First-principles data

lanthanum germanide LaGe3 (space group R-3m) by r²SCAN → ΔEf -0.47 eV per atom
HfTh2C2Se2 (space group I41/acd) by r²SCAN → ΔEf -1.27 eV per atom
CoB2 (space group P21/m) by r²SCAN → ΔEf -0.05 eV per atom
NiAs-type ScTe (space group P63/mmc) by r2SCAN+rVV10 → ΔEf -1.35 eV per atom
ScMg4NbRh4 intermetallic (space group Cmmm) by r²SCAN → ΔEf -0.60 eV per atom
ZnBe3Se4 (space group C2) by r2SCAN+rVV10 → ΔEf -0.90 eV per atom
hafnium gold carbide Hf2AuC (space group P4/nmm) by r²SCAN → ΔEf -0.78 eV per atom
strontium calcium oxide Sr2CaO3 (space group Fddd) by r2SCAN+rVV10 → ΔEf -3.10 eV per atom
MgNiPt4Zn4 intermetallic (space group Pm) by r²SCAN → ΔEf -0.59 eV per atom
InLaSbN (space group P3m1) by HSE06 → ΔEf -0.72 eV per atom
NiPrSiN (space group P4/nmm) by r²SCAN → ΔEf -1.15 eV per atom
Er3Zn4Si4 (space group P-3m1) by r²SCAN → ΔEf -0.54 eV per atom
bismuth(III) sulfide (space group P63mc) by rev-vdW-DF2 → ΔEf -0.40 eV per atom [measured: Bi2S3 (Pnma): formation enthalpy -143.1 kJ/mol (298 K, tabulated standard enthalpy of formation)]
TlCu5S3 (space group Cmcm) by r²SCAN → ΔEf -0.26 eV per atom
AlCdBS4 (space group I-4) by r2SCAN+rVV10 → ΔEf -0.84 eV per atom
NaGeN (space group P63mc) by r²SCAN → ΔEf -0.20 eV per atom